Simulation summary

Crystal & Symmetry & Method & Remark & Result & experiment \\
\hline
LaSeCl & No. 216 & TASK & doubtful & hole mass (harmonic mean over directions) 0.956 m_e & - \\
lanthanum niobium oxide LaNbO₄ & No. 141 & DD-RSH-CAM & - & calculated smallest direct gap 7.542 eV & LaNbO4 (monoclinic fergusonite, C2/c): band gap 4.35 eV (powder, UV-vis diffuse reflectance) \\
yttrium cobalt platinum carbide Y₂CoPtC & No. 123 & AM05 & - & density of states within about 0.4 eV of the Fermi level 0.497 states/eV per atom & - \\
yttrium palladium zinc silicide YPdZnSi₂ & No. 119 & MACE-MPA-0 (machine-learned potential) & - & elastic constant C44 58.42 GPa; Poisson's ratio (Hill average) 0.285; longitudinal speed of sound in a polycrystal 5.381 km/s; transverse speed of sound in a polycrystal 2.949 km/s; elastic Debye temperature 380.2 K & - \\